Al2InN3 (space group P-3m1), under uniaxial strain of +0.8% in the [11-20] direction by PBEsol on HSE06 bands + SOC → spherically averaged electron mobility μn (300 K) 472.1 cm²/Vs, electron mobility parallel to the applied stress at 300 K 468.9 cm²/Vs, μn (⊥ stress, avg., 300 K) 473.6 cm²/Vs, one-third of the trace of the hole mobility tensor at 300 K 53.39 cm²/Vs, μh along the stress axis at 300 K 21.10 cm²/Vs, average hole mobility perpendicular to the stress at 300 K 69.53 cm²/Vs
PbGe2SSe2 (space group P-3m1) by PET-MAD-S 1.6 (machine-learned potential) → C44 48.31 GPa, Poisson's ratio (Voigt–Reuss–Hill average) 0.256, polycrystalline P-wave velocity 4.003 km/s, speed of sound (shear waves, polycrystal) 2.291 km/s, Debye temperature from elastic wave velocities 263.3 K
ordered HgS0.25Te0.75 (space group C2/m) by MACE-MPA-0 (machine-learned potential) (remark: without LO-TO splitting) → maximum zone-center phonon frequency (no LO-TO splitting) 133 1/cm
CdCs2S2 (space group Ibam) by r2SCAN+D3(BJ)-ATM → electron band mass 0.31 mₑ
Al2CuAuTe4 (space group I-42m) by DFT-r2SCAN → electron band mass 0.11 mₑ
GaPd2AlSr (space group I-4m2), constrained to the SrMgPd2Ga lattice by DFT-HSE06 → calculated band gap 0.00 eV
PbB2HfSe6 (space group R-3) by DFT-PBEsol → electron band mass 0.33 mₑ
SnTi3 (space group Pm-3m) by DFT-r2SCAN → density of electronic states g(E) within roughly 0.2 eV on either side of the Fermi level 1.265 states/eV per atom, mean Fermi speed 2.162 10⁵ m/s
Ga2InB2Sb5 (space group R3m) by PET-MAD-S 1.6 (machine-learned potential) → enthalpy of formation 0.18 eV/atom
La4Ni3PtBi4 (space group P-43m) by DFT-PBEsol → enthalpy of formation -0.77 eV/atom
AgSr4As (space group P2/m), constrained to the Ba4AgAs lattice by HSE06+D3(BJ) (remark: without LO-TO splitting) → maximum zone-center phonon frequency (no LO-TO splitting) 133 1/cm
Ni7Ir (space group Fm-3m) by DFT-HSE06 → net spin moment 0.91 μ_B/atom
2H-AlN, +1.12% shear deformation between [0001] and [11-20] by BEEF-vdW → strain energy Es 0.478 meV per atom, shear stress component 1.290 GPa
Bi2SnZn (space group R3m) by DFT-r2SCAN → V/N 34.5 Å³ per atom
SnLi2Na2O4 (space group C2/m) by DFT-PBEsol (remark: without LO-TO splitting) → maximum zone-center phonon frequency (no LO-TO splitting) 586 1/cm
Hf2YB6 (space group P6/mmm) by r2SCAN-L → density of electronic states g(E) within roughly 0.2 eV on either side of the Fermi level 0.163 states/eV per atom
Ru2NbZr (space group Fm-3m) by DFT-PBEsol (remark: doubtful: two programs disagree under PBEsol) → λ 0.787
CoLaP (space group I41md), (001) biaxial strain, ε = -0.8% by PET-OMat-S (machine-learned potential) → lowest q = 0 optical phonon frequency ν_opt (minus sign if imaginary) 85.40 1/cm
ordered Cd0.25Zn0.75O (space group R3m), (11-20) biaxial strain, ε = -0.8% by DFT-PBEsol (remark: doubtful: the gap is so narrow that the bands may be crossed or inverted) → calculated band gap 0.08 eV [observed: Cd0.25Zn0.75O (alloy, P63mc): band gap = 2.46 eV (film, near-band-edge luminescence)]
ordered Sn0.2Si0.8C (space group Imm2) by DFT-r2SCAN → enthalpy of formation -0.09 eV/atom
InSc2Zn (space group Cmcm) by PET-OMAD-S (machine-learned potential) → V/N 19.9 Å³ per atom
CoCaF6 (space group R-3m) by PET-OMat-S (machine-learned potential) (remark: doubtful: the cell is unstable against strain in DFT) → C11 25.05 GPa, C12 78.28 GPa, C13 52.65 GPa, C33 148.8 GPa, C44 13.73 GPa
Au2HfMg (space group Fm-3m) by SOGGA → density of electronic states g(E) within roughly 0.2 eV on either side of the Fermi level 0.479 states/eV per atom, mean Fermi speed 6.659 10⁵ m/s
Ni4Mn3Cu (space group Fmm2) by DFT-PBEsol (remark: doubtful) → V/N 11.0 Å³ per atom